tetragonal Cu2S4SnZn (P-42c, tetragonal) by GW (G0W0 from r2SCAN) -> calculated E_gap 1.17 eV
cubic CdF6NaRb2 (Fm-3m, cubic) by HSE06 hybrid DFT -> calculated E_gap 0.52 eV
tetragonal Cu2Rb2S4Ti (P42/mcm, tetragonal), based on the r2SCAN crystal structure by G0W0 from r2SCAN -> calculated E_gap 2.98 eV; vs measured: band gap = 2.19 eV (optical absorption)
monoclinic Ag2Cl8CuRb3 (C2/m, monoclinic) by HSE06 hybrid DFT -> calculated E_gap 1.07 eV
triclinic Na6O8Os (P-1, triclinic) by HSE06 hybrid DFT -> calculated E_gap 0.72 eV
FeRh5Ga4 (P4/mmm) by r2SCAN meta-GGA -> calculated E_gap 0.00 eV
cubic Cu3LiS4Ti (P-43m, cubic), based on the r2SCAN crystal structure by G0W0 from r2SCAN -> calculated E_gap 2.68 eV; vs measured: band gap = 2.23 eV (powder, diffuse reflectance)
Tl2ZnNp3O12 (C2/m) by HSE06 hybrid DFT -> calculated E_gap 2.34 eV